{"formula": "Ti-Ga-Sn compound Ti4GaSn", "sg": "P-6m2, No. 187", "case": "-1.5% biaxial strain parallel to (11-20)", "xc": "r2SCAN", "a-axis lattice constant [Å]": 4.583, "c [Å]": 5.469, "crystal density [g/cc]": 6.264, "average nearest-neighbor distance ⟨dNN⟩ [Å]": 2.664, "min. Ga–1NN distance [Å]": 2.646, "largest Ga–ligand distance in the first coordination shell [Å]": 3.005}
{"formula": "InGeCrF6", "sg": "P3, No. 143", "case": "uniaxial strain ε = +0.75% along [11-20]", "xc": "TPSSh", "max. atomic spin moment ms [Bohr magnetons]": 2.847}
{"formula": "AgIrS2", "sg": "P-3m1", "xc": "LDA (VWN)", "remark": "doubtful: the gap is so narrow that the bands may be inverted", "me* [m_0]": 0.21}
{"formula": "potassium lanthanum titanium oxide (KLaTi2O6)", "sg": "C2/m, No. 12", "case": "[010] axis strained by +2%, remaining dimensions unchanged", "xc": "r2SCAN", "εs": 18}
{"formula": "Ga6Se5S", "sg": "P3m1", "case": "at 1.5 GPa", "xc": "MACE-MPA-0+D3(BJ) (machine-learned potential)", "lowest optical phonon frequency at Γ (imaginary shown as negative) [cm^-1]": 17.08}
{"formula": "La-Mg-Ag-In compound LaMgAg2In2", "sg": "P-3m1, No. 164", "case": "same cell size and shape as SrMgAg2In2", "xc": "r2SCAN", "basal-plane resistivity due to electron-phonon scattering at 300 K [μΩ-cm]": 29.05, "ρc (phonon-limited, 300 K) [μΩ-cm]": 50.18, "dimensionless electron–phonon coupling λel-ph": 0.629, "electronic mean free path ℓ at 300 K [nm]": 4.744}
{"formula": "gold germanide (Au7Ge)", "sg": "Fm-3m, No. 225", "xc": "r2SCAN", "calculated Eg [eV]": 0.0}
{"formula": "magnesium zinc oxide (MgZnO2)", "sg": "P4/mmm, No. 123", "case": "under 15 GPa", "xc": "PET-OMat-S (machine-learned potential)", "volume per atom [Å3/atom]": 9}
{"formula": "VGaCo2", "sg": "P4/mmm", "measured": "VGaCo2 (Fm-3m): formation enthalpy -113 kJ/mol (at 298 K, by direct synthesis calorimetry)", "xc": "r2SCAN", "ΔHf [eV per atom]": -0.2}
{"formula": "NaK3Cs2H4F2", "sg": "C2, No. 5", "case": "+0.5% biaxial strain parallel to (001)", "xc": "PBEsol", "remark": "without LO-TO splitting", "highest-frequency Γ mode without LO–TO splitting [cm^-1]": 868}
{"formula": "copper molybdenum bromide (Cu2MoBr6)", "sg": "R-3, No. 148", "case": "-2.4% biaxial strain parallel to (0001)", "xc": "optB86b-vdW", "density of states N(E) averaged over approximately EF ± 0.2 eV [states/eV per atom]": 0.475, "spin polarization near the Fermi level [%]": 99.11, "max. atomic spin moment ms [Bohr magnetons]": 1.788}
{"formula": "calcium yttrium lithium sulfide (CaYLiS3)", "sg": "C2/m, No. 12", "xc": "PBEsol", "εs": 17}